Simulation summary

1. ScNbO2 (P21/m): DFT (r2SCAN) net magnetic moment μ 0.00 μ_B/atom
2. spinel Y2CdSe4 (Fd-3m): a search for surface states (r2SCAN+rVV10) (remark: may differ on a face or cut of like energy) computed extension of empty surface states into the gap from the conduction band edge 0.00 eV, computed extent of occupied surface states into the band gap 0.30 eV, computed total in-gap energy width of surface states 0.30 eV
3. Nd2Cu3Ga5 (P-4m2): DFT (r2SCAN) (remark: 4f moments left out) net magnetic moment μ 0.00 μ_B/atom
4. Eu3Pt13B2 (P6/mmm): r2SCAN+rVV10 cell volume per atom 16.9 Å³/atom
5. Ca4CeN4 (C2/m), (201)-oriented surface: DFT (r2SCAN) surface formation energy 0.76 J m⁻²
6. Sc2BiSe (R-3m), (11-20)-oriented surface: DFT (r2SCAN) Ead (intact NH3, r2SCAN) -1.26 eV
7. HfZr2Rh3 (Immm), (001) surface: r2SCAN+rVV10 work function 4.02 eV
8. In2GeTe (I-42d): evGW0 computed bandgap energy 0.48 eV
9. GdInO3 (gadolinium indate) (Ibca), (111)-oriented surface: DFT (r2SCAN) E_vac − E_VBM 5.81 eV
10. spinel Y2ZnS4, (111)-oriented surface: DFT (r2SCAN) surface formation energy 0.72 J m⁻²
11. LuNbC2 (R-3m): r2SCAN, Reuss's bound at 300 K r2SCAN Reuss-averaged bulk modulus at 300 K 213.6 GPa
12. Ni3TeO6-type Mn2FeWO6: DFT (r2SCAN) net magnetic moment μ 0.40 μ_B/atom
13. TaS3 (tantalum trisulfide) (C2/m): r2SCAN+rVV10 G 22 GPa, modulus of elasticity 57 GPa; vs lab value: TaS3 (orthorhombic, C2221): Young's modulus = 350 GPa (298 K, along chain axis, vibrating reed)
14. Ga8Te12Se3 (C2/c): the study of doping limits (r2SCAN+rVV10, against HSE06's band edges) E_CBM − E_pin for n-type doping 0.49 eV
15. cubic barium zirconate: DD-r2SCANH with spin-orbit coupling computed bandgap energy 5.59 eV; vs lab value: band gap = 5.0 eV (perovskite, powder, optical spectroscopy)
16. LiCa3Sn3 (C2/m): r2SCAN+rVV10 crystallographic density Dx 4.12 g/cm3, E_hull (compound itself excluded from the hull) -1 meV/atom, cohesive energy per atom 3.39 eV atom⁻¹, total density of states (TDOS) at EF 0.26 per eV per atom
17. Rb2NaMoCl6 (Fm-3m), (111)-oriented surface: r2SCAN+U+rVV10 (remark: may be polar) surface formation energy 0.51 J m⁻²
18. Tb(SeO3)F (P21/m), (100)-oriented surface: DFT (r2SCAN) (remark: about 0.5 eV more on a face of like energy; 4f levels left out) electron affinity at the semilocal level 2.89 eV, ionisation energy I at the semilocal level 7.47 eV
19. corundum-type gallium(III) oxide, (0001)-oriented surface: DFT (r2SCAN) NH3 adsorption energy at a metal or metalloid cation site -1.39 eV
20. IrWO6 (P21/c): DFT (r2SCAN) formation enthalpy -1.40 eV atom⁻¹
21. Mg2AuInTe4 (I-42m), (211)-oriented surface: r2SCAN+rVV10 surface formation energy 0.45 J m⁻²
22. Lu24Cu7CoO48 (P-1): r2SCAN+U compression modulus 167 GPa
23. Th4GeSb3 (P2/c): DFT (r2SCAN) compression modulus 85 GPa
24. Ag8MnGa7O16 (C2/m): hybrid DFT (HSE06) cell volume per atom 12.1 Å³/atom